First-principles data

Cs2NaFeClF5 (space group I4mm) by optB88-vdW → magnetic moment 0.50 μB per atom
trigonal Bi₂UO₆ (space group P3̄m1) by r2SCAN (remark: without LO-TO splitting) → highest zone-center phonon 635 cm⁻¹
tetragonal ZrPb₂O₂Se₂ (space group I4/mmm) by r²SCAN+SOC → volume 20.5 Å³ per atom
orthorhombic Au₃AsS₄ (space group Pmn2₁) by PBEsol+D3 → theoretical smallest direct gap 0.243 eV
triclinic C₂₀H₁₆Br₂ (space group P1̄), biaxially strained by +1.6% in the (001) plane by rVV10 (remark: doubtful) → electron effective mass 1.69 electron masses
NiAs-type barium oxide (space group P6₃/mmc), biaxially strained by -2.4% in the (112̄0) plane by G0W0+BSE → reflectance at 589 nm 14.38 %, refractive index at 589 nm 2.222; vs expt.: unstrained BaO (Fm-3m): refractive index = 1.98 (at 589 nm, made by fusion)
monoclinic YBi₂S₄Cl (space group C2/m), at 1.5 GPa by HSE06 → theoretical smallest direct gap 2.845 eV
tetragonal MnLa₂BaS₅ (space group I4/mcm), AFM, alternating (101) planes by r2SCAN → largest spin moment on one atom 4.180 μB, energy relative to the ferromagnetic start -25.20 meV per Mn atom; vs expt.: MnLa2BaS5 (I4/mcm): ordered moment = 4.21 μB (for Mn, at 7 K, by neutron diffraction, on a powder)
BaZnO2 (space group P3121), -2.4% biaxial strain in the (10-10) plane by PBEsol → volume 16.1 Å³ per atom; vs expt.: unstrained BaZnO2 (P3121): volume = 17.00 Å³/atom (diffraction)
rhombohedral SiBiSe₃ (space group R3̄) by PET-OMAD-S+D3(BJ) (machine-learned potential) → bulk modulus 40 GPa
hexagonal WZnN₂ (space group P6₃mc), at 5 GPa by r2SCAN → change in volume -1.760 %
monoclinic Cu₇Pd₃ (space group C2/m) by PBEsol → bulk modulus 179 GPa